r2SCAN gives B2 TmAu a cell length a of 3.522 angstrom. When it is measured, a = 3.516 Å (CsCl type, 298 K).

rVV10 predicts that zirconium(IV) chloride [#13] has a cell length a of 6.289 angstrom, a unit-cell parameter b of 7.331 angstrom, a c-axis lattice parameter of 6.248 angstrom and an interaxial angle β of 109.37 degrees. As measured, it has a = 6.361, b = 7.407, c = 6.256 Å (X-ray diffraction, on the paper's own axes).

LAK predicts that ZrSnS3 [Pnma] has a cell length a of 9.571 angstrom, a unit-cell parameter b of 3.801 angstrom and a c-axis lattice parameter of 14.415 angstrom. In experiments on ZrSnS3 (Pnma), a = 9.188, b = 3.717, c = 13.839 Å (diffraction, on the paper's own axes).

SCAN gives arsenic(III) iodide [#148] (remark: it relaxed far from the starting structure) a cell length a of 7.181 angstrom and a c-axis lattice parameter of 20.822 angstrom. As measured, it has a = 7.19, c = 21.38 Å (DO5).